PBEsol predicts that CdCu2O3 (I-4m2) (remark: doubtful: it includes the strain energy of another functional's geometry) has a ΔE_f of -0.5 eV per atom.
PBE predicts that VTiNb₂O₈ (Cm, monoclinic) has a D(E) averaged from about 0.4 eV below to about 0.4 eV above E_F of 0.391 states/eV per atom, a spin polarisation in the vicinity of the Fermi level of 63.52 % and a largest atomic spin magnetic moment of 1.647 μB.
PBE predicts that FeZn3C4 (Immm) (at 4 GPa) has a D(E) averaged from about 0.2 eV below to about 0.2 eV above E_F of 0.305 states/eV per atom.
PBE gives a nanosheet of PtVS₂Se₂ a D(E) averaged from about 0.2 eV below to about 0.2 eV above E_F of 0.370 states/eV per atom, a spin polarisation in the vicinity of the Fermi level of 70.99 % and a largest atomic spin magnetic moment of 1.160 μB.
PBE+D3(BJ) predicts that Hg₂AsCl (P3m1, trigonal) (remark: doubtful) has a ⟨v_F⟩ of 3.080 10⁵ m/s.
PBE gives Au₄Ru (R3̄m, rhombohedral) ((0001) biaxial strain, ε = +1.5%) (remark: doubtful) an elastic strain energy of 4.981 meV atom⁻¹.
PBE predicts that a nanosheet of SnGeSe₂ has an electron effective mass m* of 0.17 m_0.
PBE gives HfNb3Si8 (C222) a D(E) averaged from about 0.4 eV below to about 0.4 eV above E_F of 0.304 states/eV per atom.
optB88-vdW gives CsSbP₂O₈ (P3̄, trigonal) (uniaxial strain ε = -1.6% along [0001]) an electron effective mass m* of 1.13 m_0.
MS2 gives GaAuLi₂ (F4̄3m, cubic) (at 10 GPa) a volume per atom of 13 Å3/atom. In experiments on GaAuLi2 (F-43m) at ambient pressure, the volume is 14.81 Å³/atom (diffraction).
PBEsol predicts that C11b Cr2Al (I4/mmm) has a ΔE_f of -0.1 eV per atom. Experimentally, Cr2Al (I4/mmm) has a formation enthalpy of -32.7 kJ/mol (C11).
PBE gives PdIn (R-3m) a D(E) averaged from about 0.2 eV below to about 0.2 eV above E_F of 0.439 states/eV per atom and a ⟨v_F⟩ of 7.862 10⁵ m/s.